{"compound": "tetragonal H4Pb2CuO4I2", "space_group": "P4mm, no. 99", "method": "r²SCAN", "density [g/cm³]": 5.806, "mean distance to the nearest neighbour [Å]": 1.572, "lattice constant a [Å]": 6.054, "lattice constant c [Å]": 6.241, "mean distance from the I site to its first shell of neighbours [Å]": 2.790}
{"compound": "monoclinic zirconium indium sulfide (Zr3In2S6)", "space_group": "C2/m, no. 12", "system": "-2.25% (010) biaxial strain", "method": "r²SCAN", "density of states within about 0.4 eV of the Fermi level [states/eV per atom]": 0.372, "energy relative to the unstrained cell [meV/atom]": 7.622, "mean in-plane stress, positive in tension [GPa]": -2.285}
{"compound": "orthorhombic MnAu5 intermetallic", "space_group": "Amm2, no. 38", "method": "PET-OMat-S (machine-learned potential)", "bulk modulus [GPa]": 126}
{"compound": "cubic NbMo4Co intermetallic", "space_group": "F-43m, no. 216", "method": "GAM", "remark": "not the ground state", "density of states within about 0.2 eV of the Fermi level [states/eV per atom]": 1.353, "spin polarisation near the Fermi level [%]": -47.77, "largest spin moment on one atom [μB]": 2.199}
{"compound": "orthorhombic Ta3NbW2Co2 intermetallic", "space_group": "Pmm2, no. 25", "system": "lattice fixed to that of Ta3NbW2Ru2", "method": "optB88-vdW", "net moment [μB/atom]": 0.26}
{"compound": "orthorhombic Y3Ir intermetallic", "space_group": "Cmcm, no. 63", "system": "pressurized to 4 GPa", "method": "GGA-PBEsol", "calculated band gap [eV]": 0.00, "observed": "Y3Ir (Pnma) at ambient pressure: band gap = 0 eV (metallic, no gap)"}
{"compound": "monoclinic InAsO4", "space_group": "P21/c, no. 14", "method": "rSCAN", "hole mass (harmonic mean over directions) [m_e]": 1.601}
{"compound": "cubic CuAg7 intermetallic", "space_group": "Fm-3m, no. 225", "system": "+2% (100) biaxial strain", "method": "GGA-PBEsol", "volume [Å³/atom]": 16.4}
{"compound": "cubic Au2CuIn intermetallic", "space_group": "Fm-3m, no. 225", "method": "GGA-PBEsol", "energy of formation [eV/atom]": -0.09}
{"compound": "rhombohedral HgSnSTe", "space_group": "R3m, no. 160", "method": "TM", "density of states within about 0.2 eV of the Fermi level [states/eV per atom]": 0.261}
{"compound": "trigonal Hf5W4 intermetallic", "space_group": "P-3m1, no. 164", "method": "GGA-PBEsol", "volume [Å³/atom]": 18.4}
{"compound": "rhombohedral Ga4Al3SbAs6", "space_group": "R3m, no. 160", "system": "+2.25% [11-20]/[0001] shear strain", "method": "r²SCAN", "calculated band gap [eV]": 0.24}
{"compound": "rhombohedral LiCo2IO6", "space_group": "R3, no. 146", "system": "+1.5% (10-10) biaxial strain", "method": "r²SCAN", "calculated smallest direct gap [eV]": 1.042}
{"compound": "cubic Laves phase CaIr2", "method": "r2SCAN+rVV10", "volume [Å³/atom]": 17.7}
{"compound": "tetragonal scandium titanium nitride (ScTiN2)", "space_group": "P4/mmm, no. 123", "system": "lattice fixed to that of ScZrN2", "method": "r²SCAN", "density of states within about 0.2 eV of the Fermi level [states/eV per atom]": 0.341, "mean Fermi velocity [10⁵ m/s]": 5.613}
{"compound": "triclinic RuCo3NiAg3 intermetallic", "space_group": "P1, no. 1", "system": "P1 ordered phase, 43% dissimilar pairs", "method": "MACE-MPA-0 (machine-learned potential)", "energy relative to the P1 order with 40% unlike pairs [meV/atom]": -1.640}
{"compound": "BaRh2Bi2", "space_group": "I4/mmm", "method": "LDA (VWN)", "density of states within about 0.2 eV of the Fermi level [states/eV per atom]": 1.002}
{"compound": "Ca2BiSbO6", "space_group": "C2/m", "system": "on the lattice of Ba2BiSbO6", "method": "HSE06@PBE", "calculated band gap [eV]": 2.98}
{"compound": "As2S2Se", "space_group": "R-3m", "method": "rev-vdW-DF2", "hole mass (harmonic mean over directions) [m_e]": 0.375, "shear modulus (Hill average) [GPa]": 27.22, "Young's modulus (Hill average) [GPa]": 66.77, "elastic constant C11 [GPa]": 115.6, "elastic constant C12 [GPa]": 33.22}
{"compound": "theta-Al2Cu", "space_group": "I4/mcm, no. 140", "system": "under uniaxial strain of -2.25% in the [100] direction, other dimensions fixed", "method": "DFT-LDA", "calculated band gap [eV]": 0.00, "observed": "unstrained Al2Cu (Al2Cu type, I4/mcm): band gap = 0 eV (a metal, no gap)"}
{"compound": "triclinic C8H7BrO2", "space_group": "P-1, no. 2", "system": "+2% (001) biaxial strain", "method": "HSE06+D3(BJ)", "calculated smallest direct gap [eV]": 3.476}
{"compound": "orthorhombic PtAgCuAl intermetallic", "space_group": "Pmmm, no. 47", "system": "-0.8% (001) biaxial strain", "method": "GGA-PBEsol", "density of states within about 0.2 eV of the Fermi level [states/eV per atom]": 0.366, "mean Fermi velocity [10⁵ m/s]": 7.196, "energy relative to the unstrained cell [meV/atom]": 1.393, "mean in-plane stress, positive in tension [GPa]": -1.992}
{"compound": "rhombohedral Mg2RhAl3 intermetallic", "space_group": "R-3m, no. 166", "system": "pressurized to 10 GPa", "method": "WC", "density of states within about 0.2 eV of the Fermi level [states/eV per atom]": 0.310}
{"compound": "monoclinic Ca2Au2Cd3 intermetallic", "space_group": "C2/m, no. 12", "method": "PET-MAD-S 1.6 (machine-learned potential)", "lowest optical phonon at the zone centre (negative if imaginary) [cm⁻¹]": 56.75}
{"compound": "monoclinic ordered Ga2S0.5Se2.5", "space_group": "C2/m, no. 12", "method": "PET-OMAD-S (machine-learned potential)", "bulk modulus [GPa]": 40}
{"compound": "orthorhombic Fe5Pt6Pd intermetallic", "space_group": "Cmmm, no. 65", "method": "r²SCAN", "density of states within about 0.4 eV of the Fermi level [states/eV per atom]": 0.635, "spin polarisation near the Fermi level [%]": -52.02, "largest spin moment on one atom [μB]": 3.437}
{"compound": "orthorhombic Fe5Al3 intermetallic", "space_group": "Cmmm, no. 65", "system": "under uniaxial strain of +1.5% in the [001] direction", "method": "DFT-LDA", "volume [Å³/atom]": 10.9}
{"compound": "monoclinic tantalum platinum sulfide (TaPtS4)", "space_group": "P2/m, no. 10", "method": "rVV10", "remark": "without LO-TO splitting", "top optical phonon [cm-1]": 334}
{"compound": "rhombohedral Pb3BeS2Se2", "space_group": "R3m, no. 160", "method": "GGA-PBEsol", "volume [Å³/atom]": 23.7}
{"compound": "hexagonal Y3MnAl3SiGe", "space_group": "P-6, no. 174", "system": "without spin polarization", "method": "GGA-PBEsol", "volume [Å³/atom]": 18.7}
{"compound": "orthorhombic CuGa3 intermetallic", "space_group": "Cmmm, no. 65", "method": "GGA-PBEsol", "density [g/cm³]": 7.261, "mean distance to the nearest neighbour [Å]": 2.614, "lattice constant a [Å]": 5.228, "lattice constant b [Å]": 7.637, "lattice constant c [Å]": 3.124, "mean distance from the Cu site to its 12 nearest neighbours [Å]": 2.817}
{"compound": "orthorhombic Rh2NiCuAl4 intermetallic", "space_group": "Amm2, no. 38", "method": "r2SCAN-L", "calculated band gap [eV]": 0.00}